Calculated properties

As measured, Cs2AgAuCl6 (Fm-3m) has a volume of 28.53 Å³/atom (diffraction). According to r2SCAN+rVV10, Cs2AgAuCl6 (space group P2_1, #4) has a mean atomic volume of 30.2 Å^3/atom.
According to DFT (r2SCAN), VMoAl6 (space group P4/mmm, #123) (non-spin-polarized) has a bulk modulus B of 142 GPa.